Calculated properties

trigonal SbB3P2As2 [No. 156] | HSE | density of states within about 0.2 eV of the Fermi level: 0.098 states/eV per atom
cubic Te [No. 221] | DFT-LDA | density of states within about 0.2 eV of the Fermi level: 0.548 states/eV per atom | mean Fermi velocity: 16.10 10⁵ m/s | Drude plasma energy (mean over directions): 11.05 eV | resistivity times mean free path, ρλ (mean over directions): 6.490 10⁻¹⁶ Ω m²
hexagonal TiMoCAs [No. 187] | r2SCAN-L | density of states within about 0.2 eV of the Fermi level: 0.418 states/eV per atom
hexagonal Hf2InN [No. 194] | AM05 | density of states within about 0.2 eV of the Fermi level: 0.356 states/eV per atom
tetragonal SnPb2CGe2 [No. 119] | r²SCAN | density of states within about 0.2 eV of the Fermi level: 0.231 states/eV per atom | shear modulus (Hill average): 26.42 GPa | Young's modulus (Hill average): 68.51 GPa | elastic constant C11: 88.80 GPa | elastic constant C12: 38.55 GPa | elastic constant C13: 42.51 GPa
monoclinic RhCuTe4 [No. 10], under 8 GPa | GGA-PBEsol | density of states within about 0.2 eV of the Fermi level: 0.446 states/eV per atom
orthorhombic YGa [No. 63] | HSE | density of states within about 0.2 eV of the Fermi level: 0.588 states/eV per atom
Ti3Mo2 [I4/mmm] | GGA-PBEsol | density of states within about 0.2 eV of the Fermi level: 1.614 states/eV per atom | elastic constant C11: 225.9 GPa | elastic constant C12: 116.8 GPa | elastic constant C13: 125.4 GPa | elastic constant C33: 197.3 GPa | elastic constant C44: -12.76 GPa
tetragonal SnGeAs2 [No. 122] | WC | density of states within about 0.2 eV of the Fermi level: 0.288 states/eV per atom
rhombohedral ZrTe2 [No. 166], under 4.5 GPa | HSE06+D3(BJ) | density of states within about 0.2 eV of the Fermi level: 0.247 states/eV per atom | mean Fermi velocity: 7.428 10⁵ m/s
rhombohedral FrCoF6 [No. 148], with the lattice vectors of FrRhF6 | GGA-PBEsol | density of states within about 0.2 eV of the Fermi level: 0.974 states/eV per atom | spin polarisation near the Fermi level: -100 % | largest spin moment on one atom: 1.331 μB
cubic ZrN, uniaxially strained by +3% along [111], zero transverse strain | GGA-PBEsol | density of states within about 0.2 eV of the Fermi level: 0.335 states/eV per atom | mean Fermi velocity: 9.852 10⁵ m/s | Drude plasma energy (mean over directions): 8.547 eV | Drude plasma energy (in the basal plane): 8.571 eV | Drude plasma energy (along c): 8.498 eV | resistivity times mean free path, ρλ (mean over directions): 6.947 10⁻¹⁶ Ω m²; vs lab value: ZrN (Fm-3m): plasma energy = 7.66 eV (film, 295 K, Drude-Lorentz fit to published optical spectra), plasma energy = 7.35 eV (film, 295 K, Drude-Lorentz fit to published optical spectra), plasma energy = 8.08 eV (film, Drude-Lorentz fit to a published dielectric function)
Hf2RuCu [Fm-3m], -0.8% uniaxial strain along [110] | r2SCAN+SOC | density of states within about 0.2 eV of the Fermi level: 0.651 states/eV per atom | mean Fermi velocity: 3.673 10⁵ m/s | energy relative to the unstrained cell: 0.484 meV/atom | uniaxial stress, positive in tension: -1.200 GPa
WRu2Ni [P4/mmm], -2% uniaxial strain along [001] | HSE | density of states within about 0.2 eV of the Fermi level: 0.336 states/eV per atom | mean Fermi velocity: 7.061 10⁵ m/s | energy relative to the unstrained cell: 4.478 meV/atom | uniaxial stress, positive in tension: -5.152 GPa
hexagonal In2N [No. 186], with the lattice vectors of Sc2N | GGA-PBEsol | density of states within about 0.2 eV of the Fermi level: 0.225 states/eV per atom
tetragonal La3Ga2 [No. 139], +3% (001) biaxial strain | HSEsol | density of states within about 0.2 eV of the Fermi level: 1.063 states/eV per atom | mean in-plane stress, positive in tension: 1.146 GPa
tetragonal LaTaSbO [No. 129] | PBEsol+U | density of states within about 0.2 eV of the Fermi level: 0.581 states/eV per atom
hexagonal LaPdSi [No. 187], uniaxial strain ∥ [1-100]: -1.2% | LAK | density of states within about 0.2 eV of the Fermi level: 0.643 states/eV per atom | mean Fermi velocity: 4.435 10⁵ m/s | energy relative to the unstrained cell: 0.840 meV/atom | uniaxial stress, positive in tension: -0.973 GPa
Pd4CuIn3 [P4/mmm] | HSE | density of states within about 0.2 eV of the Fermi level: 0.284 states/eV per atom
PtAl [P4/nmm] | HISS | density of states within about 0.2 eV of the Fermi level: 0.214 states/eV per atom | mean Fermi velocity: 12.69 10⁵ m/s
cubic Bi2Pd [No. 225] | r²SCAN | density of states within about 0.2 eV of the Fermi level: 0.326 states/eV per atom | mean Fermi velocity: 8.477 10⁵ m/s
rhombohedral Mo2Si3C5 [No. 160], uniaxial strain ∥ [0001]: -1% | HISS | density of states within about 0.2 eV of the Fermi level: 0.211 states/eV per atom | energy relative to the unstrained cell: 1.636 meV/atom | uniaxial stress, positive in tension: -4.706 GPa
rhombohedral AlBAsSb [No. 160], under 4 GPa | HSEsol | density of states within about 0.2 eV of the Fermi level: 0.229 states/eV per atom | mean Fermi velocity: 11.80 10⁵ m/s
CaRhAl4Si2 [P4/mmm] | HSE | density of states within about 0.2 eV of the Fermi level: 0.135 states/eV per atom
Cu3S2 [R32], on the lattice of Pd3S2 | HSE | density of states within about 0.2 eV of the Fermi level: 0.813 states/eV per atom
cubic Ga3Sn [No. 221] | HSE (remark: doubtful) | density of states within about 0.2 eV of the Fermi level: 0.359 states/eV per atom | mean Fermi velocity: 12.43 10⁵ m/s
orthorhombic TaAu [No. 63], with the lattice vectors of TaPt | r²SCAN | density of states within about 0.2 eV of the Fermi level: 0.850 states/eV per atom | mean Fermi velocity: 3.885 10⁵ m/s
orthorhombic Sr2AgCd [No. 38], with the lattice vectors of Sr2AgZn | r²SCAN | density of states within about 0.2 eV of the Fermi level: 0.660 states/eV per atom | mean Fermi velocity: 4.402 10⁵ m/s
rock-salt InSe [Fm-3m], +2.25% biaxial strain in the (001) plane, other dimensions held | GGA-PBEsol | density of states within about 0.2 eV of the Fermi level: 0.500 states/eV per atom | mean Fermi velocity: 8.330 10⁵ m/s | energy relative to the unstrained cell: 9.738 meV/atom | mean in-plane stress, positive in tension: 2.524 GPa
orthorhombic B5N3As2 [No. 44] | rSCAN | density of states within about 0.2 eV of the Fermi level: 0.024 states/eV per atom
rhombohedral In3GaPSb3 [No. 160] | r2SCAN+D4 | density of states within about 0.2 eV of the Fermi level: 0.030 states/eV per atom
orthorhombic CoB [No. 63] | DFT-LDA | density of states within about 0.2 eV of the Fermi level: 0.339 states/eV per atom | mean Fermi velocity: 3.330 10⁵ m/s